hybrid DFT (HSE06) gives RbAgAu<sub>2</sub>Te<sub>2</sub> (rubidium silver gold telluride) [C2/m, monoclinic] a computed least direct gap of 2.34 eV.

r2SCAN+rVV10 predicts that lanthanum oxytelluride [I4/mmm, tetragonal] has a computed least direct gap of 2.57 eV.

hybrid DFT (HSE06) predicts that double perovskite Cs<sub>2</sub>KBiCl<sub>6</sub> has a computed least direct gap of 4.99 eV. In the lab, it shows an optical gap of 3.35 eV (powder, diffuse reflectance).

hybrid DFT (HSE06) predicts that Na2Ba2TeF4 [Cmmm] has a computed least direct gap of 3.70 eV.

hybrid DFT (HSE06) gives Tl<sub>2</sub>BaTe<sub>4</sub> (thallium barium telluride) [I422, tetragonal] a computed least direct gap of 0.83 eV.

hybrid DFT (HSE06) gives Bi<sub>2</sub>Ga<sub>2</sub>Te<sub>5</sub> (bismuth gallium telluride) [P-3m1, trigonal] a computed least direct gap of 0.77 eV.

hybrid DFT (HSE06) gives wurtzite gallium(III) nitride [P6<sub>3</sub>mc, hexagonal] a computed least direct gap of 3.25 eV. Measurements on it find a band gap of 3.39 eV (2H, 300 K).

DFT (r2SCAN) predicts that Na2WO4 [Fd-3m] has a computed least direct gap of 5.74 eV.